With r2SCAN+D3(BJ), we obtain for Bi substituting for Se (site 2 of 4) in SiSe2 (space group P21/c) (1 in 16) a lattice constant a of 6.482 Å, a lattice constant c of 6.189 Å, a mean distance from the doped site to its 2 nearest neighbours of 2.664 Å and a change in volume per atom of 2.704 %.
With r2SCAN, we obtain for As substituting for Sb in Sc2SbSe (space group P-6m2) (1 in 12) a lattice constant a of 4.002 Å, a lattice constant c of 6.698 Å, a mean distance from the doped site to its 6 nearest neighbours of 2.757 Å and a change in volume per atom of -0.794 %.
With HSE06, we obtain for Li₂NiO₃ (space group C2/m, No. 12) a lattice constant a of 4.820 Å, a lattice constant b of 8.340 Å and a lattice constant c of 4.945 Å. Measurements on it find a = 4.91, b = 8.464, c = 4.978 Å (powder, joint synchrotron X-ray and neutron Rietveld refinement, on the paper's own axes).
With r2SCAN, we obtain for NaAgGa₂S₄ (space group I-4, No. 82) a lattice constant a of 5.983 Å and a lattice constant c of 9.913 Å.